Computed values

crystal & symmetry & case & measured & functional & result \\
\hline
Ni3Si2Te4 & R-3m & - & - & r2SCAN+rVV10 & E_form -0.27 eV atom⁻¹ \\
Li3Ru6Zn2P6 & I4/mmm & - & - & DFT (r2SCAN) & ρ 6.29 g/cm³; energy relative to the most stable decomposition products 34 meV atom⁻¹; cohesive energy 4.50 eV atom⁻¹; electronic DOS g(E_F) 0.38 per eV per atom \\
CsRbHfF6 & Cc & - & - & hybrid DFT (HSE06) & calculated E_g 8.73 eV \\
Cd2SiS4 & I-42m & - & - & hybrid DFT (HSE06) & calculated smallest valence-to-conduction band separation at the same k-point 3.67 eV \\
Mg2Mn2AsCl5 & P-3m1 & - & - & r2SCAN+U+rVV10 & ρ 3.10 g/cm³; energy relative to the most stable decomposition products -19 meV atom⁻¹ \\
LaPdAuInSn & P4/nmm & - & - & DFT-PBE & average volume per atom 24.0 Å³/atom \\
double perovskite Ca2MgWO6 & - & - & volume = 11.60 Å³/atom (293 K, diffraction) & DFT (r2SCAN) & average volume per atom 11.6 Å³/atom \\
Pt2CuZn & I4/mmm & - & - & DFT (r2SCAN) & compression modulus 205 GPa \\
LiBaCuS2 & I-4m2 & - & - & hybrid DFT (HSE06) & calculated smallest valence-to-conduction band separation at the same k-point 1.75 eV \\
La3Cu3Sb4 & I-43d & - & - & DFT-PBE & ρ 7.47 g/cm³; cohesive energy 4.24 eV atom⁻¹ \\
Cs2AgCoI6 & Fm-3m & no spin & - & DFT (r2SCAN) & compression modulus 24 GPa \\
MnIrP & P4/nmm & - & - & DFT (r2SCAN) & E_form -0.46 eV atom⁻¹ \\
BeWN2 & P63mc & - & - & DFT (r2SCAN) & total magnetic moment per atom 0.00 μ_B/atom \\
MgBe2H6 & Ibam & - & - & DFT (r2SCAN) & average volume per atom 9.6 Å³/atom \\
RbPbCl3 & Pnma & - & - & DFT-PBEsol & average volume per atom 32.6 Å³/atom \\
BaSrCdP2 & Cmc21 & - & - & HSEsol & average volume per atom 27.7 Å³/atom \\
Rb2Mn3Se4 & Cm & - & - & DFT (r2SCAN) & average volume per atom 27.5 Å³/atom \\
W2IrB & Cmcm & - & - & DFT-PBE & ρ 18.19 g/cm³; energy relative to the most stable decomposition products 182 meV atom⁻¹; cohesive energy 7.75 eV atom⁻¹; electronic DOS g(E_F) 0.61 per eV per atom \\
LaZrAs & I4/mmm & - & - & DFT (r2SCAN) & highest magnetic moment on any atom 0.22 μB; μ_0M_s 0.00 T; magnitude of the spin polarisation of the Fermi-level density of states 0.0 %; magnetic energy difference ΔE = E_other − E_FM (lowest-energy other order) -3 meV per magnetic atom \\
Fe2O3 & P6/mmm & - & Fe2O3 (R-3c): volume = 10.06 Å³/atom (diffraction) & DFT-PBE & average volume per atom 22.9 Å³/atom \\
FeCoRuGe & P4/nmm & - & FeCoRuGe (F-43m): saturation moment per atom = 1.25 μB (5 K, isothermal magnetisation) & DFT (r2SCAN) & highest magnetic moment on any atom 3.15 μB; μ_0M_s 1.18 T; magnitude of the spin polarisation of the Fermi-level density of states 74 %; magnetic energy difference ΔE = E_other − E_FM (lowest-energy other order) 69 meV per magnetic atom \\
SrCa3MnO5 & Cm & - & - & r2SCAN+U & E_form -2.94 eV atom⁻¹ \\
LiLuCd2 & Fm-3m & - & - & DFT (r2SCAN) & ρ 7.88 g/cm³; energy relative to the most stable decomposition products 64 meV atom⁻¹; cohesive energy 2.24 eV atom⁻¹; electronic DOS g(E_F) 0.54 per eV per atom \\
Nb4N3H2 & P-3m1 & - & - & DFT (r2SCAN) & total magnetic moment per atom 0.00 μ_B/atom \\